First-principles data

Mo₃S₄ [P1̄] by r2SCAN -> volume 16.2 Å³/atom; vs measured: Mo3S4 (R-3): volume 18.99 Å³/atom (diffraction)
ThCr2Si2-type HoIr₂Si₂ by PBE -> volume 16.5 Å³/atom
Rb3AgAu2Bi2 [C2/m] by r²SCAN+rVV10 -> volume 33.2 Å³/atom
Rb2CoF4 [I4/mmm] by r²SCAN+U -> volume 16.8 Å³/atom
TlCuO2 [Cmcm] by r2SCAN -> volume 16.9 Å³/atom
ReCl4 [Fdd2] by r²SCAN+rVV10 -> volume 22.7 Å³/atom
Lu₂Mn₂O₅ [Cmcm] by r²SCAN+U -> volume 12.1 Å³/atom
Mg₅Ag [P6₃22] by r2SCAN -> volume 20.7 Å³/atom
Ba2Ti3Mo2O9 [P4/mmm], no spin by PBE -> volume 12.5 Å³/atom
Lu2Au [P-62m], no spin by r2SCAN -> volume 24.4 Å³/atom
CsFe₄Sb₁₂ [Im3̄] by r2SCAN -> volume 23.9 Å³/atom
FeAs2O6 [P-31m] by r²SCAN+U -> volume 10.2 Å³/atom
FeOF [Ama2] by r²SCAN+U -> volume 11.1 Å³/atom
BaSi₂S₅ [P4̄2₁c] by r2SCAN -> volume 31.8 Å³/atom
BI₃ [P6₃/mmc] by HSE06+D3 -> volume 46.9 Å³/atom; vs measured: BI3 (P63/m): volume 38.48 Å³/atom (diffraction)
Sr₃FeO₅ [Immm] by r²SCAN+U -> volume 14.3 Å³/atom